First-principles data

Within PBE, La₃Te₂S (space group I4/mmm) is found to have a V/N of 31.7 A^3/atom.
WCo3 (space group Pm-3m) was studied in PBE, where its V/N equals 11.6 A^3/atom. In the lab, WCo3 (P63/mmc) shows a volume of 11.69 Å³/atom (diffraction).
Within PET-MAD-S 1.6 (machine-learned potential), Ge₂BiSbTe₅ (space group Cm) is found to have a V/N of 32.8 A^3/atom.
Fe₃W (space group Fm3̄m) was studied in MACE-MPA-0 (machine-learned potential), where its V/N equals 12.4 A^3/atom.